Simulation summary

Q: What does MACE-MPA-0 (machine-learned potential) give for AgGeSb (P63mc, No. 186)?
A: The average volume per atom is 24 Å3/atom.

Q: What does PET-OMat-S (machine-learned potential) give for the Sc-Au compound Sc3Au (Pm-3n, No. 223)?
A: The average volume per atom is 21 Å3/atom.

Q: What does r2SCAN give for Pb4GeSn3 (Cmm2, No. 35) (+3.6% uniaxial strain parallel to [001])?
A: The average volume per atom is 37 Å3/atom.

Task: estimate the LDA result for SnO2 (Fddd).
Answer: average volume per atom 13 Å3/atom
In experiments on SnO2 (P42/mnm), the volume is 11.92 Å³/atom (diffraction).

Q: What does SCAN give for the Ni-Sn compound NiSn2 (Fm-3m, No. 225)?
A: The average volume per atom is 20 Å3/atom.

Task: estimate the LDA result for PdSbAs (Pmn21, No. 31) (+1.6% equibiaxial strain in (001)).
Answer: average volume per atom 21 Å3/atom

Task: estimate the PET-OMat-S (machine-learned potential) result for the yttrium scandium sulfide YSc3S8 (P1, No. 1).
Answer: average volume per atom 21 Å3/atom

Task: estimate the PET-OMAD-S (machine-learned potential) result for the hafnium niobium titanium nitride HfNb3Ti2N6 (P3m1, No. 156).
Answer: average volume per atom 10 Å3/atom

Task: estimate the LDA result for CsRbH2I4 (I422, No. 97).
Answer: average volume per atom 36 Å3/atom

Q: What does HSE06 give for silver zinc tin sulfide (I-4, No. 82)?
A: The average volume per atom is 23 Å3/atom.

Q: What does r2SCAN give for alpha-Sn (Fd-3m) (-1% biaxial strain in the (111) plane)?
A: The average volume per atom is 35 Å3/atom.
Experimentally, unstrained Sn (Fd-3m) has a volume of 34.19 Å³/atom (diffraction).

Q: What does EAM (force field) give for the Pt-Ag compound PtAg5 (P4/mmm, No. 123)?
A: The average volume per atom is 16 Å3/atom.

Task: estimate the HSE06+D3(BJ) result for the zirconium selenide Zr3Se2 (I4/mmm, No. 139).
Answer: average volume per atom 20 Å3/atom

Task: estimate the SCAN result for the ruthenium palladium phosphide RuPdP (F-43m, No. 216).
Answer: average volume per atom 14 Å3/atom

Q: What does PET-MAD-S 1.6 (machine-learned potential) give for B3N2P (I-4m2, No. 119)?
A: The average volume per atom is 8 Å3/atom.

Task: estimate the SevenNet-0 (machine-learned potential) result for ZnRhIn2 (P4/mmm).
Answer: average volume per atom 18 Å3/atom

Task: estimate the SevenNet-l3i5+D3(BJ) (machine-learned potential) result for the rubidium lithium zinc oxide RbLiZnO2 (I-4m2, No. 119).
Answer: average volume per atom 14 Å3/atom

Q: What does LDA give for 3C-silicon carbide (F-43m, No. 216)?
A: The average volume per atom is 10 Å3/atom.
When it is measured, the volume is 10.35 Å³/atom (diffraction).

Q: What does PBEsol give for the Zr-In-Ga compound Zr2InGa (P4/mmm, No. 123)?
A: The average volume per atom is 20 Å3/atom.

Q: What does r2SCAN give for the hafnium tin oxide HfSnO4 (Cmmm, No. 65) (at 3 GPa)?
A: The average volume per atom is 12 Å3/atom.

Task: estimate the HSE06 result for the calcium silver indium silicide CaAgInSi2 (I-4m2, No. 119).
Answer: average volume per atom 21 Å3/atom

Q: What does GAM give for CaPdAl6 (P4/mmm) (remark: doubtful: it relaxed to a cell whose proportions differ from the given one's by over 8%)?
A: The average volume per atom is 18 Å3/atom.

Q: What does vdW-DF3-opt1 give for α-N (Pa-3) (at 3 GPa)?
A: The average volume per atom is 15 Å3/atom.

Q: What does r2SCAN give for SbLaO3 (R3m)?
A: The average volume per atom is 21 Å3/atom.